tetragonal BaTiO3 [P4mm], -1.2% uniaxial strain along [001] by SevenNet-0+D3(BJ) (machine-learned potential) (remark: without LO-TO splitting) => top zone-centre optical mode 529 1/cm [experiment: unstrained BaTiO3 (P4mm): highest zone-centre phonon 515 cm⁻¹ (single crystal, Raman)]
Ti₂SrBaO₆ [P4/mmm, no. 123], -0.75% strain applied along the [001] axis by GGA-PBE => E(ε) − E(0) 0.618 meV per atom, uniaxial stress σ (positive in tension) -1.911 GPa
In [P6₃/mmc, no. 194] by GGA-PBEsol => softest optical mode frequency at q = 0 (negative if unstable) 14.34 1/cm
TaHfGe₂ [P4/mmm, no. 123] by LDA => volume 17.9 Å³ per atom
AlTlCaN₂ [Cm, no. 8], at the lattice parameters of CaTlInN₂ by GGA-PBE => calculated electronic band gap 0.62 eV
Nb₄C₃Si MAX phase, -3% strain applied along the [0001] axis by r²SCAN => cell parameter a 3.224 angstrom, unit-cell parameter c 22.09 angstrom, density ρ 7.277 g cm⁻³, mean distance to the closest neighbouring atom 2.266 angstrom, shortest C–neighbor distance in the first coordination shell 2.196 angstrom, longest C–neighbour distance in the first coordination sphere 2.265 angstrom
Sr4Co3F14 [P-62m] by PBE+U => net spin moment 0.43 μB per atom
B₂NP [P3m1, no. 156] by GGA-PBEsol => density ρ 3.183 g cm⁻³, mean distance to the closest neighbouring atom 1.689 angstrom, cell parameter a 2.876 angstrom, unit-cell parameter c 4.852 angstrom, avg. 1NN shell distance (B site) 1.695 angstrom